DFT-PBE gives KCuI3 [P63/mmc] a mean atomic volume of 36.8 Å³ per atom.

DFT-PBE predicts that BaMg2P2 [P-3m1] (+1.2% (10-10) biaxial strain) has a mean atomic volume of 25.8 Å³ per atom.

DFT-PBEsol gives B7N4P3 [R3m] (+0.75% biaxial strain in the (0001) plane) a mean atomic volume of 8.3 Å³ per atom.

DFT-PBEsol predicts that CoMnNi2 [Pmmm] (under uniaxial strain of +1% in the [100] direction) has a mean atomic volume of 10.7 Å³ per atom.

GFN1-xTB (tight binding) predicts that ordered In0.75Al0.25P [R3m] (+2% (0001) biaxial strain) has a mean atomic volume of 25.7 Å³ per atom.

SevenNet-l3i5 (machine-learned potential) gives Li2MnO2 [P-3m1] (+1% uniaxial strain along [0001]) a mean atomic volume of 9.7 Å³ per atom. As measured, unstrained Li2MnO2 (P-3m1) has a volume of 9.38 Å³/atom (diffraction).

PET-OMAD-S (machine-learned potential) predicts that YScInN3 [P3m1] has a mean atomic volume of 12.6 Å³ per atom.

PET-MAD-S 1.6 (machine-learned potential) gives ordered Hf0.5Ti0.5O2 [I-4m2] (+2.4% (001) biaxial strain) a mean atomic volume of 12.9 Å³ per atom.

PET-OMat-S (machine-learned potential) predicts that CaCO3 [Ama2] (at 10 GPa) has a mean atomic volume of 10.9 Å³ per atom. In the lab, CaCO3 (Ama2) at ambient pressure shows a volume of 12.22 Å³/atom (diffraction).

PW91 gives simple cubic silicon a mean atomic volume of 16.3 Å³ per atom. In experiments on Si (Fd-3m), the volume is 20.02 Å³/atom (298 K, diffraction).

PBE+rVV10L gives ordered SnS0.5Se0.5 [Pmm2] (-1% (001) biaxial strain) a mean atomic volume of 25.8 Å³ per atom.

PET-OMAD-S (machine-learned potential) predicts that monoclinic cesium hydrogen sulfate (-0.5% (100) biaxial strain) has a mean atomic volume of 16.3 Å³ per atom. In experiments on unstrained CsHSO4 (P21/c), the volume is 16.35 Å³/atom (diffraction).

PBE+U predicts that Ca2GdTaO6 [P21/c] has a mean atomic volume of 13.6 Å³ per atom.

WC predicts that AlC2CuO6 [R-3] has a mean atomic volume of 9.0 Å³ per atom.

SevenNet-0 (machine-learned potential) predicts that Cd2Li2NP [R3m] has a mean atomic volume of 16.1 Å³ per atom.

DFT (LDA) gives CSi5 [Cmc2_1] a mean atomic volume of 17.2 Å³ per atom.